crystal	symmetry	case	functional	remark	result	expt.
WTe3Se8	R-3m, rhombohedral	at 4 GPa	rev-vdW-DF2	-	cell volume per atom 25.3 Å3/atom	-
Ge2SiC	R3m, rhombohedral	-	DFT-HSE06	-	calculated band gap 0.00 eV	-
MgCd2SeSTe	Cm	-	DFT (LDA)	doubtful: it includes the strain energy of another functional's geometry	formation enthalpy -0.70 eV/atom	-
ReLi2Br5Cl	P1, triclinic	-	DFT-HSE06	not the ground state; doubtful: it includes the strain energy of another functional's geometry	alloy formation enthalpy from the R-3 parent compounds Li2ReCl6 and Li2ReBr6 1.756 meV atom⁻¹	-
Li3SbS3Te	R3m, rhombohedral	-	DFT (LDA)	-	formation enthalpy -0.70 eV/atom	-
Zn4SSe3	Cm, monoclinic	-	DFT-HSE06	-	calculated band gap 2.54 eV	-
Ti2TaMo3	Cmmm	-	TM	-	electronic DOS in a window of about ±0.2 eV centered on the Fermi energy 1.513 states/eV per atom	-
silica (SiO2)	C2, monoclinic	(010)-plane biaxial strain: -0.8%	SevenNet-0+D3(BJ) (machine-learned potential)	-	cell volume per atom 14.8 Å3/atom	unstrained SiO2 (P3221): volume = 12.56 Å³/atom (diffraction)
Nb2TaSi6	C222, orthorhombic	-	MACE-MPA-0 (machine-learned potential)	-	Hill-averaged shear modulus GH 144.4 GPa; modulus of elasticity (Hill average) 360.2 GPa; polycrystalline Poisson's ratio ν (Hill average) 0.247; longitudinal sound speed in the polycrystalline material 7.972 km/s; transverse elastic wave velocity in the polycrystal 4.619 km/s; elastic Debye temperature θD 624.5 K	-
BaB2ZrS3O3	P1, triclinic	-	r2SCAN+rVV10	doubtful	direction-averaged hole mass mh (harmonic mean) 3.105 m0	-
Ag2SrBaP2	P-3m1, trigonal	(0001)-plane biaxial strain: -3.6%, cell clamped out of plane	M05-2X	-	calculated smallest valence-to-conduction band gap at the same k-point 3.012 eV	-
Fe5Pb	P-3m1	-	PBEsol+DMFT	-	largest local d moment surviving at long times in the paramagnet 2.386 μB; maximum equal-time d-shell moment 2.653 μB	-
Y2Mn2Ga	Cmmm	-	r2SCAN+rVV10	-	electronic DOS in a window of about ±0.2 eV centered on the Fermi energy 0.815 states/eV per atom	-
HgPbSe2	R3m, rhombohedral	-	DFT-HSE06	-	calculated smallest valence-to-conduction band gap at the same k-point 1.217 eV	-
Ga4SrBa	F-43m, cubic	-	MACE-MPA-0 (machine-learned potential)	-	formation enthalpy -0.39 eV/atom	-
Zn2AuY2Tb	P-3m1, trigonal	-	DFT-PBEsol	-	formation enthalpy -0.51 eV/atom	-